In experiments on unstrained CsAu (Pm-3m), the volume is 38.60 Å³/atom (293 K, diffraction). SevenNet-0 (machine-learned potential) predicts that cubic CsAu (cesium auride) [Pm-3m, #221] (ε_biax = +2.4% in the (110) plane) has a volume of 42.9 A^3/atom.
Measurements on AgBr (Fm-3m) at ambient pressure find a volume of 24.07 Å³/atom (diffraction). PBEsol predicts that rocksalt silver(I) bromide (at 2 GPa) has a volume of 22.1 A^3/atom.
As measured, TiC (Fm-3m) has a volume of 10.13 Å³/atom (diffraction). PBE predicts that rocksalt titanium monocarbide has a volume of 10.2 A^3/atom.
Experimentally, Ta (Im-3m) has a volume of 18.06 Å³/atom (diffraction). PBEsol gives α-tantalum metal a volume of 17.6 A^3/atom.
PET-OMat-S (machine-learned potential) gives tetragonal ordered W0.25Mo0.75 [P4/mmm, #123] a volume of 15.9 A^3/atom.
PET-OMAD-S (machine-learned potential) gives NiPt3Al4 [Im-3m] a volume of 13.8 A^3/atom.
r²SCAN predicts that tetragonal TiIrAl2 [I-4m2, #119] has a volume of 14.7 A^3/atom.
Experiment gives Sn (Fd-3m) a volume of 34.19 Å³/atom (diffraction). LDA gives alpha-Sn [Fd-3m] a volume of 33.6 A^3/atom.
In the lab, unstrained CaC2 (P-1) shows a volume of 16.32 Å³/atom (diffraction). optB88-vdW gives CaC2 [I4/mmm] (+1.6% biaxial strain in the (100) plane) a volume of 16.1 A^3/atom.
Experimentally, TiOs (Pm-3m) has a volume of 14.61 Å³/atom (diffraction). r²SCAN gives CsCl-type TiOs a volume of 14.6 A^3/atom.
PET-OMat-S (machine-learned potential) predicts that tetragonal ordered AlP0.5Sb0.5 [P-4m2, #115] has a volume of 25.2 A^3/atom.
As measured, YAsO4 (I41/amd) has a volume of 12.40 Å³/atom (diffraction). PET-OMAD-S (machine-learned potential) gives zircon-type yttrium arsenate a volume of 13.2 A^3/atom.
Experimentally, CdCl2 (R-3m) at ambient pressure has a volume of 24.94 Å³/atom (diffraction). PBE+D3(BJ) gives CdCl2 [R-3m] (at 1.5 GPa) a volume of 23.7 A^3/atom.
PBEsol predicts that trigonal ZrSiC2 [P3m1, #156] (+1.2% [11-20] uniaxial strain) has a volume of 13.2 A^3/atom.
r²SCAN gives trigonal RhCuAl2 [P3m1, #156] a volume of 14.0 A^3/atom.
Experimentally, WS2 (R3m) has a volume of 17.74 Å³/atom (diffraction). r²SCAN+rVV10 gives 3R-tungsten disulphide [R3m, #160] a volume of 18.1 A^3/atom.
In experiments on ScAuSn (F-43m) at ambient pressure, the volume is 22.04 Å³/atom (diffraction). optB88-vdW gives half-Heusler ScAuSn [F-43m] (at 0.5 GPa) a volume of 23.0 A^3/atom.
Experimentally, KZnSb (P63/mmc) has a volume of 31.24 Å³/atom (diffraction). PBEsol predicts that hexagonal KZnSb [P6_3/mmc, #194] has a volume of 30.5 A^3/atom.
When unstrained CuAlO2 (R-3m) is measured, the volume is 10.04 Å³/atom (diffraction). LDA gives 3R-copper(I) aluminate (ε_biax = -3% in the (0001) plane) a volume of 9.1 A^3/atom.
In experiments on BaSe (Fm-3m) at ambient pressure, the volume is 35.94 Å³/atom (diffraction). optB88-vdW gives rocksalt barium selenide (at 1.5 GPa) a volume of 35.9 A^3/atom.
PBE gives L12 LuAl3 [Pm-3m] a volume of 18.3 A^3/atom.
PBEsol gives tetragonal Nb2FeRuSb2 [P-4m2, #115] a volume of 18.1 A^3/atom.
PBE gives cubic Mo3Al [Pm-3m, #221] a volume of 15.6 A^3/atom.
PBEsol gives monoclinic LaYNb2O8 [C2, #5] a volume of 12.8 A^3/atom.